DFT results

C14H24N2NiO15P4 in C2/c, -2% biaxial strain in the (001) plane by hybrid DFT (HSE06) => largest spin moment on one atom 1.742 μB
Ti$_{12}$FeCo$_3$ in C2/m, -3% (001) biaxial strain by DFT (r2SCAN) => density of states within about 0.4 eV of the Fermi level 1.087 states/eV per atom, energy relative to the unstrained cell 22.58 meV/atom, mean in-plane stress, positive in tension -7.691 GPa
YCuO3 in R-3c, -0.8% biaxial strain in the (0001) plane by SevenNet-l3i5 (machine-learned potential) => volume 10.9 Å³ per atom
Mo$_{15}$Co in Pm$\bar{3}$m, uniaxial ε_[111] = +1.5%, ε$_⊥$ = 0 by DFT-PBEsol => mean distance to the nearest neighbour 2.699 Å, shortest distance from Co to its first shell of neighbours 2.702 Å, longest distance from Co to its first shell of neighbours 2.738 Å
Cu5SnSi in P4/mmm, -3% uniaxial strain along [110] by DFT (r2SCAN) => mean transverse strain 1.199 %
TiReCo$_4$ in F$\bar{4}$3m by MACE-MPA-0 (machine-learned potential) => formation energy -0.09 eV per atom
A-type Lu$_2$O$_3$ in P$\bar{3}$m1 by vdW-DF-C09 => volume 12.6 Å³ per atom; vs measured: Lu2O3 (I213): volume = 14.02 Å³/atom (diffraction)
Hf$_3$Co$_4$Al in R$\bar{3}$m, fixed Hf$_3$Ru$_4$Al cell by PET-OMat-S (machine-learned potential) => elastic constant C44 72.91 GPa, Poisson's ratio (Hill average) 0.256, longitudinal speed of sound in a polycrystal 4.469 km/s, transverse speed of sound in a polycrystal 2.560 km/s, elastic Debye temperature 334.6 K
Nb3Ru4Al in R-3m by DFT (r2SCAN) => lowest optical phonon at the zone centre (negative if imaginary) 93.98 cm⁻¹
MgPtPd$_2$ in P4/mmm by PET-OMat-S (machine-learned potential) => formation energy -0.52 eV per atom
Rb2AgLaCl6 in Fm-3m, +1.5% biaxial strain in the (110) plane by PET-MAD-S 1.6 (machine-learned potential) => volume 32.8 Å³ per atom
SnGe$_6$Se$_3$Te$_4$ in R3m by rev-vdW-DF2 => formation energy -0.18 eV per atom
In$_2$Se$_5$ in Cc by rev-vdW-DF2 => electron effective mass 0.22 electron masses
WSSe in P3m1, +1.5% biaxial strain in the (0001) plane, other dimensions held by GLLB-SC => calculated smallest direct gap 0.711 eV; vs measured: WSSe (alloy, P63/mmc): optical gap = 1.77 eV (1 layer, micro-photoluminescence peak)
Mg$_3$Ga$_2$O$_6$ in R3m by HSEsol => electron effective mass 0.31 electron masses
MgIr2Ge2 in Pmmn by hybrid DFT (HSE06) (remark: doubtful: it includes the strain energy of another functional's geometry) => formation energy -0.45 eV per atom
Ca$_2$VO$_4$ in I4/mmm by DFT (r2SCAN) => density 3.888 g/cm³, mean distance to the nearest neighbour 2.010 Å, lattice constant a 3.715 Å, lattice constant c 12.08 Å, mean distance from the Ca site to its 9 nearest neighbours 2.568 Å
CuHg2AlSe4 in I-42m by hybrid DFT (HSE06) => calculated band gap 0.86 eV
C$_4$H$_5$IN$_2$O in P$\bar{1}$, -4.5% (010) biaxial strain by HSE06+D3 => calculated smallest direct gap 4.885 eV, energy relative to the unstrained cell 5.276 meV/atom, mean in-plane stress, positive in tension -1.461 GPa
HfWN$_2$ in P$\bar{6}$, -0.8% (10$\bar{1}$0) biaxial strain by hybrid DFT (HSE06) => calculated band gap 0.00 eV
In4Al2SbAs5 in P3m1 by PET-OMat-S+D3(BJ) (machine-learned potential) => volume 27.5 Å³ per atom
Au$_2$CuAlTe$_4$ in Aem2, at 1.5 GPa by HSE03 => density of states within about 0.4 eV of the Fermi level 0.468 states/eV per atom
Ga2CuAgO4 in P-6m2 by DFT (r2SCAN) => elastic constant C33 485.5 GPa, elastic constant C44 21.32 GPa, Poisson's ratio (Hill average) 0.347
CoNiInSb in Pmma, +3% biaxial strain in the (100) plane, other dimensions held by DFT (LDA) => magnetic moment 0.15 μB per atom